| crystal | space group | system | method | remark | result | lab value |
|---|---|---|---|---|---|---|
| AgCu2Y3 | P4/mmm, No. 123 | keeping the Y3Au2Ag lattice | r2SCAN | - | 300 K lattice-scattering resistivity in the basal plane 28.36 μΩ·cm; phonon-limited resistivity along the c axis at 300 K 32.17 μΩ·cm; electron-phonon coupling constant λ 0.481; mean free path of electrons at 300 K 4.970 nm | - |
| Zn3Zr2Ti | P4/mmm, No. 123 | - | PBEsol | - | B_0 121 GPa | - |
| MoBr6 | R-3, No. 148 | 8 GPa | r2SCAN+rVV10 | - | ΔV/V -18.78 % | - |
| NiCs2F5 | P4/mmm, No. 123 | uniaxially strained by -2.4% along [001] | HSE06 | - | atomic volume 21.3 A^3/atom | - |
| ZnAgNiSr | R3m, No. 160 | - | PBEsol | - | lowest ω_opt(Γ) (< 0 if imaginary) 76.68 cm^-1 | - |
| ordered ZrSSe0.5Te0.5 | P3m1, No. 156 | - | TM | doubtful: it includes the strain energy of another functional's geometry | heat of formation -1.41 eV per atom | - |
| AlKC2O6 | R-3, No. 148 | - | mBJ | doubtful | m_h* (harmonic average over directions) 7.394 m_0 | - |
| GeSi2 | P2/m, No. 10 | - | PET-MAD-S 1.6 (machine-learned potential) | - | average lattice thermal conductivity at 300 K 48.87 W m-1 K-1; directionally averaged lattice thermal conductivity at 300 K without isotope scattering 54.64 W m-1 K-1 | - |
| ordered In0.25Al0.75Sb | Pmm2, No. 25 | - | r2SCAN+D4 | without LO-TO splitting | highest optical phonon frequency at Γ 334 cm^-1 | - |
| ordered Ti2Mo0.5W0.5Al3 | C2/m, No. 12 | uniaxially strained by +1.6% along [010] | HSE06 | - | lowest ω_opt(Γ) (< 0 if imaginary) 118.5 cm^-1 | - |
| ordered GaP0.2As0.4Sb0.4 | Imm2, No. 44 | - | r2SCAN | without LO-TO splitting | highest optical phonon frequency at Γ 351 cm^-1 | - |
| ordered Y2GeBr1.5Cl0.5 | Cm, No. 8 | - | HSE06+D3(BJ) | - | calculated band gap E_g 0.48 eV | - |
| Ti4Pt4SnSi3 | I-42m | - | r2SCAN | - | lowest ω_opt(Γ) (< 0 if imaginary) 108.0 cm^-1; average lattice thermal conductivity at 300 K 18.93 W m-1 K-1; κ_ph(300 K) perpendicular to the c axis 19.38 W m-1 K-1; c-axis lattice thermal conductivity at 300 K 18.05 W m-1 K-1; directionally averaged lattice thermal conductivity at 300 K without isotope scattering 19.35 W m-1 K-1 | - |
| orthorhombic RuB2 | - | under biaxial strain of +0.5% in the (100) plane | r2SCAN+SOC | - | atomic volume 9.0 A^3/atom | unstrained RuB2 (Pmmn): volume 8.97 Å³/atom (diffraction) |
| SrZnO2 | R-3m | - | SevenNet-0 (machine-learned potential) | - | atomic volume 19.7 A^3/atom | SrZnO2 (Pnma): volume 13.90 Å³/atom (diffraction) |
| ordered Rb0.5K0.5HI2 | I222, No. 23 | - | HISS | - | isotropic aggregate V_S 1.175 km s⁻¹; Debye temperature Θ_D from the average sound velocity 116.9 K | - |